r2SCAN+D3(BJ) gives C2N4O4S3 in C2/c (1.5 GPa) a harmonic mean of the directional hole effective masses of 2.384 m_e.
MGGAC gives MgPb4S2Se3 in R3m a harmonic mean of the directional hole effective masses of 0.939 m_e.
TASK gives Na2K2PoS in P4/nmm (remark: doubtful) a harmonic mean of the directional hole effective masses of 0.941 m_e.
DFT (r2SCAN) gives Y4Ag4Se3STe4 in Pm a harmonic mean of the directional hole effective masses of 0.845 m_e.
DFT (r2SCAN) gives TlBiCa2S5 in Cmc2_1 (6 GPa) a harmonic mean of the directional hole effective masses of 0.640 m_e.
vdW-DF3-opt2 gives ZnPb2MgTe4 in Pmm2 (remark: doubtful) a harmonic mean of the directional hole effective masses of 0.420 m_e.
DFT (LDA) gives yttrium(III) fluoride in P6_3/mmc a harmonic mean of the directional hole effective masses of 2.284 m_e.
DFT (r2SCAN) gives Sb3As5O14 in P-1 a harmonic mean of the directional hole effective masses of 1.639 m_e.
rVV10 predicts that C11H13ClN2O in P-1 (+1% uniaxial strain along [100]) (remark: doubtful) has a harmonic mean of the directional hole effective masses of 3.912 m_e.
DFT-PBEsol gives TaScBa2O6 in P4/mmm (remark: doubtful) a harmonic mean of the directional hole effective masses of 1.632 m_e.
r2SCAN+D3(BJ) gives C16H16N2S4 in P-1 (remark: doubtful) a harmonic mean of the directional hole effective masses of 6.656 m_e.
rev-vdW-DF2 predicts that Al2Si4Se11 in P-1 has a harmonic mean of the directional hole effective masses of 1.501 m_e.
PBEsol+D3(BJ) predicts that S in P3221 (at 0.5 GPa) has a harmonic mean of the directional hole effective masses of 1.606 m_e.
DFT (r2SCAN) predicts that La2MgSiO6 in R-3 has a harmonic mean of the directional hole effective masses of 1.778 m_e, an elastic stiffness c11 of 296.5 GPa, an elastic stiffness c13 of 99.64 GPa, an elastic stiffness c33 of 370.8 GPa and an elastic stiffness c44 of 103.3 GPa.
AM05 predicts that Ag4Ge2S4TeSe in Cm (-2% biaxial strain in the (001) plane) has a harmonic mean of the directional hole effective masses of 0.763 m_e.
mBJ gives AlInSb2 in R3m ((0001) plane strained biaxially by +2%, remaining dimensions unchanged) a harmonic mean of the directional hole effective masses of 0.130 m_e.
r2SCAN+rVV10 gives CH8N4O4S in P-1 (1 GPa) (remark: doubtful) a harmonic mean of the directional hole effective masses of 5.759 m_e.
TASK predicts that C14H10N4 in P-1 (remark: doubtful) has a harmonic mean of the directional hole effective masses of 2.445 m_e.
DFT (r2SCAN) predicts that Ga2AlIn3P3Sb3 in P31c has a harmonic mean of the directional hole effective masses of 0.145 m_e and an energy per atom referenced to the P31m-ordered phase with 67% unlike pairs of -0.021 meV per atom.
r2SCAN+D3(BJ) gives arsenious oxide in R3m (uniaxial strain ∥ [1-100]: -1%) a harmonic mean of the directional hole effective masses of 1.150 m_e, an E(ε) − E(0) of 0.741 meV per atom and a uniaxial stress σ (positive in tension) of -1.317 GPa.
DFT (LDA) gives MnBeTe2 in I-42d a harmonic mean of the directional hole effective masses of 0.875 m_e and a largest single-site spin moment (m_max) of 3.734 μ_B.
DFT-PBEsol gives Na3BrI2 in P1 (50% unlike-species pairs, P1 ordering) (remark: doubtful) a harmonic mean of the directional hole effective masses of 1.362 m_e.
In experiments on ZnTe (F-43m), the shear modulus is 23.4 GPa and the Young's modulus is 61.1 GPa. In experiments on ZnTe (phase not stated), the hole mass is 0.6 m_e (weighted average). DFT-PBEsol predicts that zinc telluride in R3m has a harmonic mean of the directional hole effective masses of 0.219 m_e, a G_H of 23.87 GPa, a polycrystalline Young's modulus (Hill) of 61.80 GPa, an elastic stiffness c11 of 84.72 GPa and an elastic stiffness c12 of 36.74 GPa.
optB88-vdW predicts that Zn2PbO3 in Immm (remark: doubtful) has a harmonic mean of the directional hole effective masses of 0.997 m_e.